First-principles data

We ran DFT-PBE on CrPt₃Zn₂ (#123) and found that its V/N is 14.5 Å³ per atom.

When LaCO (C2/m) is calculated with DFT-r2SCAN, the V/N is 17.3 Å³ per atom.

We ran DFT-HSE06 on MgPuO₂(OH)₄·2H₂O (#2) and found that its V/N is 8.4 Å³ per atom.

We ran DFT-r2SCAN on Li4Ni2GaGe2 (P3m1) and found that its V/N is 12.5 Å³ per atom.

When Zr₂Br₃Cl (#6) is calculated with r2SCAN+rVV10, the V/N is 24.6 Å³ per atom.

We ran DFT-r2SCAN on Y₂SnI₂ (#164) (nonmagnetic calculation) and found that its V/N is 36.8 Å³ per atom.

When Li₃Mn₄O₇ (#146) is calculated with DFT-r2SCAN, the V/N is 9.1 Å³ per atom.

We ran r2SCAN+rVV10 on Hf4Nb2O13 (P1) and found that its V/N is 10.8 Å³ per atom.

When BiTe₂ (#129) is calculated with DFT-PBE, the V/N is 32.0 Å³ per atom.

We ran r2SCAN+rVV10 on AuMo₂S₄Br (#26) and found that its V/N is 21.2 Å³ per atom.

When Mg₈O₈S₃ (#81) is calculated with r2SCAN+rVV10, the V/N is 11.6 Å³ per atom.

When SrLa2Ti2O7 (I4/mmm) is calculated with DFT-PBE, the V/N is 13.3 Å³ per atom.

When Y₂Fe₃NiGe₂Si₂ (#5) is calculated with DFT-r2SCAN, the V/N is 15.9 Å³ per atom.

We ran DFT-r2SCAN on RaSrHf2O6 (Pmma) and found that its V/N is 14.4 Å³ per atom.

We ran r2SCAN+U on Rb₂Co₂O₅ (#166) and found that its V/N is 22.2 Å³ per atom.

When Ce2Ni21B6 (Fm-3m) is measured, the volume is 10.50 Å³/atom (diffraction). When Ce₂Ni₂₁B₆ (#225) is calculated with DFT-r2SCAN, the V/N is 10.3 Å³ per atom.

When Ra₅Te₄Se (#87) is calculated with DFT-r2SCAN, the V/N is 46.4 Å³ per atom.

When ScAsO3 (R3m) is calculated with r2SCAN+D4, the V/N is 14.4 Å³ per atom.

Measurements on KCrF3 (I4/mcm) find a volume of 14.69 Å³/atom (diffraction). When KCrF₃ (#123) is calculated with r2SCAN+U, the V/N is 14.5 Å³ per atom.

When HgCH₃Cl (#11) is calculated with r2SCAN+D4, the V/N is 16.2 Å³ per atom.

We ran r2SCAN+rVV10 on RbK₅S₃ (#119) and found that its V/N is 34.0 Å³ per atom.

Experiment gives BaZn2As2 (Pnma) a volume of 23.19 Å³/atom (diffraction). When tetragonal BaZn₂As₂ is calculated with DFT-r2SCAN, the V/N is 23.1 Å³ per atom.

We ran DFT-r2SCAN on LuAl2F9 (P-3m1) and found that its V/N is 13.9 Å³ per atom.

We ran DFT-r2SCAN on Mg2ScRuO6 (R3) and found that its V/N is 10.7 Å³ per atom.

When Cu2ZnSnSe4 (I-42m) is measured, the volume is 22.93 Å³/atom (diffraction). When Cu₂ZnSnSe₄ (#121) is calculated with DFT-r2SCAN, the V/N is 23.1 Å³ per atom.

When Rb₂K₃Cu₇P₄ (#164) is calculated with DFT-r2SCAN, the V/N is 24.4 Å³ per atom.

We ran DFT-r2SCAN on CaNi₃ZnAl (#10) and found that its V/N is 14.7 Å³ per atom.

When FrCuF₃ (#15) is calculated with DFT-HSE06, the V/N is 20.2 Å³ per atom.

We ran r2SCAN+rVV10 on Cd2SnSe4 (I-4) and found that its V/N is 28.2 Å³ per atom.

We ran r2SCAN+rVV10 on cubic BaVO₃ and found that its V/N is 12.1 Å³ per atom.

We ran DFT-r2SCAN on K₃Mn₂Sn₂ (#191) and found that its V/N is 51.5 Å³ per atom.

When KCuZrSe₃ (#63) is calculated with r2SCAN+rVV10, the V/N is 23.7 Å³ per atom.